First-principles data

Task: estimate the DFT-r2SCAN result for RbKBa5MgFe4W2O19 (P63mc).
Answer: shear modulus 44 GPa and Young's modulus 114 GPa

Task: estimate the DFT-HSE06 result for TcTe2O6 (P4bm).
Answer: calculated Eg 2.60 eV

Task: estimate the DFT-r2SCAN result for Ti4MnBi2 (I4/mcm).
Answer: volume per atom 20.0 Å3/atom

Task: estimate the r²SCAN+rVV10 result for AlSn2Bi (P3m1).
Answer: ΔEf 0.02 eV/atom

Q: What does DFT-r2SCAN give for marcasite-type FeSe2 (Pnnm)?
A: The magnetic moment is 0.00 μB per atom.

Q: What does DFT-r2SCAN give for CoSnGe (P21)?
A: The volume per atom is 20.8 Å3/atom.

Q: What does DFT-r2SCAN give for Ag2Cu2FeGa3Se8 (P-4m2)?
A: The magnetic moment is 0.00 μB per atom.

Task: estimate the DFT-r2SCAN result for MgZnS2 (Pnma).
Answer: volume per atom 18.4 Å3/atom

Q: What does DFT-r2SCAN give for SrCoSb2S5 (P21/m)?
A: The calculated direct band gap is 0.36 eV.

Task: estimate the r²SCAN+rVV10 result for CuCoAuSe3 (R3m).
Answer: ΔEf -0.20 eV/atom

Q: What does r²SCAN+rVV10 give for NiS2 (Pbca) (spin-unpolarized)?
A: The calculated Eg is 0.00 eV.
Experiment gives NiS2 (cubic pyrite, Pa-3) a band gap of 0.3 eV (300 K, optical studies).

Q: What does DFT-r2SCAN give for Ni2Pd2Pt (R-3m)?
A: The largest atomic magnetic moment is 1.11 μB, the magnetization is 0.00 T, the absolute DOS spin polarization at EF is 0.00 % and the energy by which FM order is favored over the best competing order is -6 meV per magnetic atom.

Task: estimate the DFT-r2SCAN result for ScTi4Co3Pd12 (P4mm) (remark: the magnetic order is undecided).
Answer: magnetic moment 0.14 μB per atom

Q: What does the RPA on formation and cohesion (on r²SCAN's orbitals) give for RaAgSb (P63/mmc)?
A: The formation energy from exact exchange plus RPA correlation (EXX+RPA) is -0.83 eV/atom and the atomisation energy per atom within the random phase approximation (RPA) is 3.11 eV/atom.

Q: What does DFT-r2SCAN give for TaW2Ge (Ama2)?
A: The magnetic moment is 0.00 μB per atom.

Task: estimate the DFT-r2SCAN result for CaNF (P-1).
Answer: volume per atom 13.8 Å3/atom

Q: What does r²SCAN+U give for V4O9(OH) (Aem2)?
A: The volume per atom is 12.3 Å3/atom.

Task: estimate the DFT-r2SCAN result for Ca4C3 (P6/mmm).
Answer: volumetric mass density 1.68 g/cm^3, energy relative to competing phases 270 meV per atom, crystal binding energy relative to isolated atoms 4.38 eV/atom and DOS(EF) 0.40 per eV per atom

Q: What does r²SCAN+U give for MnIr2O5 (Pmn21)?
A: The largest atomic magnetic moment is 4.26 μB, the magnetization is 0.00 T, the absolute DOS spin polarization at EF is 0.00 % and the energy by which FM order is favored over the best competing order is -58 meV per magnetic atom.

Task: estimate the r²SCAN+rVV10 result for TlPbI3 (Cmcm).
Answer: volumetric mass density 6.48 g/cm^3, energy relative to competing phases -1 meV per atom and crystal binding energy relative to isolated atoms 2.70 eV/atom
In experiments on TlPbI3 (Cmcm), the density is 6.6 g/cm³ (measured density).

Task: estimate the DFT-r2SCAN result for the (01-12) surface of Y2(CN2)3 (R-3c).
Answer: surface energy 0.54 J m⁻²

Q: What does DFT-r2SCAN give for Y4Co3Ni (Cc)?
A: The energy of the lowest non-altermagnetic order relative to the lowest altermagnetic order is 0.0 meV per magnetic atom.

Q: What does r²SCAN+DMFT at 600 K with a fixed double counting, paramagnetic give for Ni3BeSi4 (R-3m) (double counting: fixed, bands: r2scan, kelvin: 600)?
A: The charge gap of the paramagnetic DMFT solution is 0.0 eV and the ratio of the DMFT effective mass to the band mass is 1.07.

Q: What does DFT-r2SCAN give for Mg2MoO5 (P21/m)?
A: The magnetic moment is 0.00 μB per atom.

Task: estimate the r²SCAN+rVV10 result for K2SrCdSb2 (Pmc21).
Answer: volume per atom 33.1 Å3/atom

Q: What does DFT-r2SCAN give for SrMn2PtTe6 (P1)?
A: The ΔEf is -0.72 eV/atom.

Task: estimate the DFT-r2SCAN result for Ba2AgO3 (Immm) (no spin).
Answer: volume per atom 18.2 Å3/atom

Q: What does DFT-HSE06 give for CsBaAs (F-43m)?
A: The calculated direct band gap is 1.63 eV.

Q: What does r²SCAN+rVV10 give for YTaF8 (P21)?
A: The ΔEf is -3.87 eV/atom.

Task: estimate the DFT-r2SCAN result for PdV2S4 (C2/m).
Answer: volumetric mass density 4.82 g/cm^3, energy relative to competing phases 63 meV per atom, crystal binding energy relative to isolated atoms 4.56 eV/atom and DOS(EF) 0.51 per eV per atom

Task: estimate the DFT-PBEsol result for HfPtGe (Pnma).
Answer: shear modulus 89 GPa and Young's modulus 232 GPa

Task: estimate the DFT-r2SCAN result for WFe3P2 (011) (Pmn21).
Answer: surface energy 2.19 J m⁻²